DFT results

tetragonal MnCo₅Ga₂ (I4/mmm, #139); r2SCAN meta-GGA; largest local moment: 3.26 μB; μ_0M_s: 1.31 T; abs((N_↑ − N_↓)/(N_↑ + N_↓)) at E_F: 41 %; lowest energy among non-FM spin configurations, referenced to FM: 5 meV per magnetic atom
tetragonal MnGa₂ (P4/mmm, #123), (100) surface plane; r2SCAN meta-GGA; electron work function: 4.06 eV
orthorhombic TbCuSi₂ (Cmcm, #63), (021) surface plane; r2SCAN meta-GGA; surface energy σ: 1.27 J m⁻²
laitakarite (Bi4Se3) (R-3m); r2SCAN+rVV10; V/N: 30.7 Å³ per atom; vs measured: volume 30.08 Å³/atom (diffraction)
orthorhombic Cu₂MgSiS₄ (Pmn2₁, #31); r2SCAN meta-GGA; mass density: 3.44 g/cm^3; formation energy ΔE_cp relative to the most competing phases: 1 meV/atom; cohesive energy of the solid: 4.09 eV/atom; vs measured: density 3.392 g/cm³ (orthorhombic, from X-ray cell)
tetragonal LaAgNb₂O₇ (P4/mmm, #123), (101) surface plane; r2SCAN meta-GGA; surface energy σ: 0.79 J m⁻²
orthorhombic Sr(OH)₂·H₂O (Pmc2₁, #26); r2SCAN+rVV10; G: 23 GPa; Young's modulus E: 61 GPa
monoclinic Ba₂Bi₂O₅ (P2₁/c, #14); r2SCAN meta-GGA; mass density: 7.56 g/cm^3; formation energy ΔE_cp relative to the most competing phases: -21 meV/atom; cohesive energy of the solid: 4.63 eV/atom